Calculated properties

| compound | symmetry | functional | remark | result | measured |
|---|---|---|---|---|---|
| monoclinic CsSb3O8 | No. 15 | DFT (r2SCAN) | - | computed least direct gap 2.64 eV | - |
| BaCaI4 | P2/c | hybrid DFT (HSE06) | - | computed least direct gap 4.79 eV; computed band gap with spin-orbit coupling 4.45 eV | - |
| triclinic PtC4O2N2H10Cl2 | No. 2 | hybrid DFT (HSE06) | - | computed least direct gap 4.33 eV; computed band gap with spin-orbit coupling 4.04 eV | - |
| MgSeO3 | C2/c | hybrid DFT (HSE06) | - | computed least direct gap 5.70 eV; computed band gap with spin-orbit coupling 5.68 eV; density 3.63 g/cm³; energy above competing phases -62 meV/atom | - |
| monoclinic calcium tungsten oxide (Ca2WO5) | No. 14 | hybrid DFT (HSE06) | - | computed least direct gap 4.24 eV; computed band gap with spin-orbit coupling 4.18 eV | - |
| monoclinic scandium iridium oxide (ScIrO4) | No. 14 | r2SCANh | - | computed least direct gap 1.19 eV; density 7.51 g/cm³; energy above competing phases 41 meV/atom | - |
| SnGeTe2 | Pm | hybrid DFT (HSE06) | - | computed least direct gap 0.25 eV | - |
| half-Heusler LiZnN | - | hybrid DFT (HSE06) | - | computed least direct gap 1.95 eV | band gap 1.91 eV (at an unstated temperature) |
| Zn3BeTe4 | P-43m | hybrid DFT (HSE06) | - | computed least direct gap 2.73 eV; computed band gap with spin-orbit coupling 2.42 eV | - |
| orthorhombic Ba2Ge2Te5 | No. 33 | hybrid DFT (HSE06) | - | computed least direct gap 1.43 eV | - |
| Ta3Sb5O15 | Pnc2 | hybrid DFT (HSE06) | - | computed least direct gap 3.12 eV | - |
| orthorhombic cesium tin iodide (CsSnI3) | No. 62 | hybrid DFT (HSE06) | - | computed least direct gap 2.83 eV; computed band gap with spin-orbit coupling 2.56 eV; density 4.53 g/cm³; energy above competing phases -10 meV/atom | - |
| β-CrAsO4 | - | hybrid DFT (HSE06) | - | computed least direct gap 4.38 eV; computed band gap with spin-orbit coupling 4.30 eV | - |
| Li2GeTeO6 | R3 | hybrid DFT (HSE06) | - | computed least direct gap 5.47 eV | band gap 4.65 eV (powder, diffuse reflectance) |
| cubic (NH4)2NaInF6 | No. 225 | hybrid DFT (HSE06) | - | computed least direct gap 7.64 eV; computed band gap with spin-orbit coupling 7.56 eV | - |
| hexagonal barium niobium oxide (Ba4Nb2O9) | No. 176 | hybrid DFT (HSE06) | - | computed least direct gap 5.22 eV; density 5.52 g/cm³; energy above competing phases -23 meV/atom | - |
| monoclinic Cd3Se2S | No. 9 | r2SCAN+rVV10 | - | computed least direct gap 1.16 eV | - |
| double perovskite Ca2CoWO6 | - | r2SCAN+U | - | computed least direct gap 2.89 eV | - |
| PrInS2 | R-3m | hybrid DFT (HSE06) | 4f levels left out | computed least direct gap 2.23 eV | - |
| tetragonal AgCu2PSe4 | No. 111 | hybrid DFT (HSE06) | - | computed least direct gap 1.64 eV; computed band gap with spin-orbit coupling 1.64 eV; density 3.95 g/cm³; energy above competing phases 104 meV/atom | - |
| Sc2ZrO5 | Cmc21 | hybrid DFT (HSE06) | - | computed least direct gap 6.27 eV; computed band gap with spin-orbit coupling 6.18 eV | - |
| Tl2CdBr8 | C2/m | hybrid DFT (HSE06) | - | computed least direct gap 2.09 eV; computed band gap with spin-orbit coupling 1.97 eV | - |
| tetragonal CuIn5Se4S4 | No. 111 | hybrid DFT (HSE06) | - | computed least direct gap 1.36 eV; computed band gap with spin-orbit coupling 1.34 eV | CuIn5Se4S4 (phase not stated): band gap 1.3 eV (film, spray pyrolysis) |
| monoclinic Ag2CdSiTeS3 | No. 8 | hybrid DFT (HSE06) | - | computed least direct gap 1.73 eV | - |
| ZnHfN2 | P3m1 | hybrid DFT (HSE06) | - | computed least direct gap 3.77 eV; computed band gap with spin-orbit coupling 3.32 eV | - |
| orthorhombic lead titanium oxide (PbTi2O6) | No. 60 | hybrid DFT (HSE06) | - | computed least direct gap 3.52 eV; density 6.62 g/cm³; energy above competing phases 35 meV/atom | - |
| tetragonal Cu2BeGeSe4 | No. 82 | hybrid DFT (HSE06) | - | computed least direct gap 1.49 eV | - |
| Y2Si2O7 | P21/m | hybrid DFT (HSE06) | - | computed least direct gap 7.18 eV | - |
| orthorhombic Ag2SiSe3 | No. 36 | hybrid DFT (HSE06) | - | computed least direct gap 1.80 eV | - |
| KIO4 | I41/a | DFT (r2SCAN) | - | computed least direct gap 3.15 eV | - |
| SrEr2Se4 | Pnma | hybrid DFT (HSE06) | 4f levels left out | computed least direct gap 2.16 eV; computed band gap with spin-orbit coupling 2.08 eV | - |
| orthorhombic strontium manganese oxide (Sr2Mn2O5) | No. 55 | hybrid DFT (HSE06) | - | computed least direct gap 3.16 eV | - |